First-principles data

Formula & Space group & Case & Functional & Remark & Result & experiment \\
\hline
cubic BaZrO3 & Pm-3m & - & r2SCAN meta-GGA & - & ε$_{s}$ 54 & static permittivity 40 (cubic perovskite, ceramic, 10 K, dielectric spectroscopy) \\
BiSbTe$_{3}$ & Cm & Cm order with 41% unlike pairs & PBE+D3(BJ) & - & E$_{f}$ -0.2 eV atom⁻¹ & - \\
HfSnS$_{4}$ & P3m1 & - & rev-vdW-DF2 & - & volume per atom 23 Å3/atom & - \\
WMoSeTe$_{2}$S & P3m1 & +1.5% biaxial strain in the (0001) plane & DFT (PBEsol) & doubtful: the gap is so narrow that the bands may be inverted & electron effective mass 0.83 m_0 & - \\
ZrWO$_{5}$ & I4mm & - & CHGNet 0.3.0 (machine-learned potential) & without LO-TO splitting & ω$_{max}$(Γ) 967 1/cm & - \\
zirconium(IV) oxide & Pca2$_{1}$ & -1% biaxial strain in the (001) plane & CHGNet 0.3.0 (machine-learned potential) & - & volume per atom 12 Å3/atom & unstrained ZrO2 (Pca21): volume 11.28 Å³/atom (diffraction) \\
SiGe$_{5}$C$_{2}$ & P3m1 & - & rev-vdW-DF2 & - & E$_{f}$ 0.5 eV atom⁻¹ & - \\
GeSi$_{9}$ & R3m & +1% uniaxial strain along [1-100] & GFN1-xTB (tight binding) & - & directionally averaged hole effective mass (harmonic mean) 0.295 m_0 & - \\
Li$_{3}$FeP$_{2}$O$_{8}$ & P2$_{1}$/m & - & PBE+U & - & a-axis length 4.729 Å; b-axis length 5.919 Å; cell length c 10.22 Å; conventional-cell β 90.50 ° & - \\
Ba2YMn3O8 & P4/mmm & - & PBE+U & - & net magnetic moment μ 0.9 μB per atom & - \\
β-nickel monoaluminide & - & +0.8% biaxial strain in the (111) plane & DFT-LDA & - & electronic DOS in a window of about ±0.2 eV centered on the Fermi energy 0.399 states/eV per atom; mean Fermi speed 7.573 10⁵ m/s; strain energy per atom 1.711 meV atom⁻¹; mean biaxial stress (tension positive) 3.169 GPa & - \\
lithium nitride hydride & I4$_{1}$/a & -2% biaxial strain in the (100) plane & PBE0@PBE & - & computed minimum vertical band gap 4.084 eV & - \\
ThPt3 & Pm-3m & - & SevenNet-0 (machine-learned potential) & - & E$_{f}$ -1.1 eV atom⁻¹ & - \\
Pd$_{5}$CaSe & P4/mmm & - & DFT (PBEsol) & without LO-TO splitting & ω$_{max}$(Γ) 237 1/cm & - \\
KLiTe & P4/nmm & - & DFT (PBEsol) & - & computed energy gap 2.5 eV & - \\
NaCl-type calcium monosulfide & - & - & GW (G0W0 from PBE) & - & computed energy gap 4.0 eV & band gap 4.41 eV \\
MnPb & P2$_{1}$3 & - & DFT-LDA & not the ground state; doubtful: it includes the strain energy of another functional's geometry & E$_{f}$ 0.6 eV atom⁻¹ & - \\
InBaPI2 & P-6m2 & at 6 GPa & rVV10 & - & computed energy gap 0.0 eV & - \\
VPtSe4 & P2/m, No. 10 & - & DFT-LDA & - & electronic DOS in a window of about ±0.2 eV centered on the Fermi energy 0.516 states/eV per atom; degree of spin polarisation around E$_{F}$ 62.18 %; largest single-site spin moment (m$_{max}$) 1.167 μ_B & - \\
rock-salt ScSb & Fm-3m & - & DFT-LDA & - & volume per atom 24 Å3/atom & volume 24.87 Å³/atom (diffraction) \\
Pd2Si & P-62m & -2% biaxial strain in the (0001) plane & DFT-LDA & - & electronic DOS in a window of about ±0.2 eV centered on the Fermi energy 0.213 states/eV per atom; strain energy per atom 5.929 meV atom⁻¹; mean biaxial stress (tension positive) -3.501 GPa & - \\
BiPd & P63/mmc & - & DFT (PBE) & - & electronic DOS in a window of about ±0.2 eV centered on the Fermi energy 0.489 states/eV per atom; mean Fermi speed 8.255 10⁵ m/s; direction-averaged ω$_{p}$ 6.757 eV; free-carrier plasma energy in the ab plane 6.966 eV; bare c-axis plasma frequency ω$_{p}$,c 6.317 eV; direction-averaged ρλ 10.43 10⁻¹⁶ Ω m² & - \\
calcite-type iron(III) borate & - & - & CHGNet 0.3.0 (machine-learned potential) & not the ground state; without LO-TO splitting & ω$_{max}$(Γ) 1042 1/cm & - \\
Mg$_{2}$Cd$_{2}$ZnHgTe$_{6}$ & C2 & -1% biaxial strain in the (100) plane & r2SCAN meta-GGA & - & electron effective mass 0.12 m_0 & - \\
diarsenic triselenide & C2/m & - & PET-OMat-S+D3(BJ) (machine-learned potential) & - & volume per atom 23 Å3/atom & volume 23.13 Å³/atom (diffraction) \\
Rb2CdSe2O6 & R-3m & - & DFT-LDA & - & volume per atom 16 Å3/atom & volume 17.07 Å³/atom (298 K, diffraction) \\
W$_{5}$Mo$_{2}$ & Fmmm & +0.75% biaxial strain in the (100) plane & DFT (PBE) & - & computed energy gap 0.0 eV & - \\
yttrium orthotantalate & P2$_{1}$ & +2.25% shear strain between [001] and [010] & DFT (PBE) & - & directionally averaged hole effective mass (harmonic mean) 1.873 m_0 & - \\
pyrite-type magnesium difluoride & - & - & PET-MAD-S 1.6 (machine-learned potential) & - & E$_{f}$ -3.8 eV atom⁻¹ & MgF2 (sellaite, P42/mnm): formation enthalpy -1124.2 kJ/mol (298.15 K) \\
AuCr$_{2}$RuO$_{4}$ & C2/m & - & DFT (PBE) & not the ground state & computed energy gap 0.0 eV & - \\
Hf$_{3}$ZrSe$_{8}$ & P$\bar{1}$ & - & PBE+D3(BJ) & - & ΔE relative to the C2/m configuration -0.071 meV atom⁻¹ & - \\
L12 TiPt$_{3}$ & - & on the lattice of VPt3 & DFT-LDA & - & incompressibility 319 GPa & - \\